formula; space group; case; observed; theory; remark; result
Fe2AlB2 MAB phase; -; -; ordered moment = 1.3 μB (for Fe, at 8 K, by neutron diffraction, on a powder); HSE06; -; "density of states within about 0.4 eV of the Fermi level 0.188 states/eV per atom; spin polarisation near the Fermi level -18.25 %; largest spin moment on one atom 1.818 μB"
orthorhombic palladium monosilicide; -; Ge_Pd defect, site fraction 1/16; -; BEEF-vdW; -; density of states within about 0.4 eV of the Fermi level 0.332 states/eV per atom
Mo3RuFe8; No. 156; neutral V_Fe defect (site 4 of 4), calculated in a cell of 36 atoms; -; r2SCAN; doubtful; "density of states within about 0.4 eV of the Fermi level 1.030 states/eV per atom; spin polarisation near the Fermi level -10.95 %; net spin moment of the cell 51.01 μB; largest spin moment on one atom 2.491 μB"
Sc3Pd2Ge4; No. 12; neutral V_Pd defect, calculated in a cell of 27 atoms; -; r2SCAN; -; density of states within about 0.4 eV of the Fermi level 0.400 states/eV per atom